Computed values

We ran DFT (PBEsol) on CsRbLi4BiSb [Pmm2] and found that its electron band mass is 0.17 m_e.
When Ga2BAlN3As [Pm] is calculated with MACE-MPA-0 (machine-learned potential), the modulus of rigidity (Hill average) is 59.79 GPa, the Hill-averaged Young's modulus is 153.9 GPa, the frequency of the highest optical mode at Γ in the computed cell is 683.0 cm⁻¹, the VRH Poisson's ratio is 0.287, the longitudinal sound speed in the polycrystalline material is 6.362 km s⁻¹ and the speed of sound (shear waves, polycrystal) is 3.478 km s⁻¹.
When BaIr2Cu [R3m] is calculated with r2SCAN meta-GGA, the wavenumber of the lowest-lying optical phonon at the Brillouin zone centre (negative if imaginary) is 48.55 cm⁻¹.
When GeSi2 [I41/amd] is calculated with DFT (PBEsol) (remark: doubtful: two programs disagree under PBEsol), the κ_ph ∥ c at room temperature is 44.15 W/m·K.
When BiMoN3 [Cmcm] (lattice fixed to that of YMoN3) is calculated with r2SCAN meta-GGA (remark: without LO-TO splitting), the top zone-centre optical mode is 912 cm⁻¹.
We ran HSE06 hybrid DFT on Pb2Ti3O8 [C2/m] and found that its formation energy from the elements is -2.57 eV per atom.
We ran r2SCANh on CsCl2 [I4/mmm] (uniaxial [100] strain of -1%) and found that its calculated VBM–CBM gap is 3.28 eV.
We ran PET-OMAD-S (machine-learned potential) on HgMg2S2Se [R3m] and found that its modulus of rigidity (Hill average) is 15.39 GPa, its Hill-averaged Young's modulus is 42.09 GPa, its second-order elastic constant C11 is 75.44 GPa, its second-order elastic constant C12 is 46.59 GPa, its second-order elastic constant C13 is 38.72 GPa and its second-order elastic constant C33 is 76.57 GPa.
We ran rigid-ion Morse (force field) on CuAlSn2O6 [R3] (at 8 GPa) and found that its atomic volume is 9.9 Å^3/atom.
When Ba2CaCdC4O12 [Pm] is calculated with mBEEF, the formation energy from the elements is -2.29 eV per atom.
When VFeF6 [R-3] is calculated with HSE06 hybrid DFT, the atomic volume is 13.4 Å^3/atom.
When Sn3Ge8Pb [P3m1] is calculated with DFT (PBEsol), the second-order elastic constant C44 is 25.11 GPa, the VRH Poisson's ratio is 0.269, the longitudinal sound speed in the polycrystalline material is 3.992 km s⁻¹, the speed of sound (shear waves, polycrystal) is 2.246 km s⁻¹ and the θ_D^el is 247.7 K.
We ran HSEsol on TiV4W [F-43m] (-1% biaxial strain in the (001) plane) and found that its calculated VBM–CBM gap is 0.00 eV.
We ran r2SCAN meta-GGA on Mn2P [I4/mcm] (under +1.2% shear between [001] and [110]) and found that its DOS within ~0.2 eV of E_F is 1.056 states/eV per atom, its energy difference ΔE with respect to the unstrained lattice is 0.527 meV atom⁻¹ and its shear stress σ_s is 1.325 GPa.
We ran PET-OMat-S (machine-learned potential) on Sr2MgAg [R3m] and found that its atomic volume is 38.9 Å^3/atom.
When wurtzite ZnTe (under +5.4% shear between [1-100] and [11-20]) is calculated with HSE06 hybrid DFT, the calculated direct band gap is 2.116 eV. In the lab, ZnTe (P63mc) shows a band gap of 2.3 eV (nanostructure, micro-photoluminescence of single nanowires at room temperature).
When ordered Mg0.25Zn0.75Te [P-4m2] is calculated with GW (G₀W₀@HSE06), the calculated VBM–CBM gap is 2.87 eV. Experimentally, Mg0.25Zn0.75Te (alloy, F-43m) has a band gap of 2.4 eV (UV-vis-NIR transmittance).
When Co4PtNi [P6/mmm] (at 6 GPa) is calculated with BLYP, the DOS within ~0.2 eV of E_F is 1.144 states/eV per atom, the spin polarisation of the electronic states near the Fermi level is -78.05 % and the largest local magnetic moment (spin contribution) is 1.718 μB.
We ran r2SCAN meta-GGA on Cs2ThBr5I [I4mm] (uniaxial [100] strain of -1.6%) (remark: without LO-TO splitting) and found that its top zone-centre optical mode is 190 cm⁻¹.
We ran r2SCAN meta-GGA on TiRh [Cmcm] (on the lattice of VRh) and found that its electron-phonon coupling parameter is 0.548 and its electron mean free path at room temperature is 5.307 nm.
We ran HSE06 hybrid DFT on Sr2Ag2AsPO8 [Amm2] and found that its atomic volume is 14.8 Å^3/atom.
When MnPtBr6 [R-3] is calculated with r2SCAN+rVV10 (remark: doubtful: it includes the strain energy of another functional's geometry), the formation energy from the elements is -0.83 eV per atom.
When In2SSeTe [P21/m] (lattice fixed to that of Sb2SSeTe) is calculated with evGW0@r2SCAN, the calculated direct band gap is 1.144 eV.
We ran HISS on RbBrCl2 [P63/mmc] and found that its calculated VBM–CBM gap is 4.44 eV.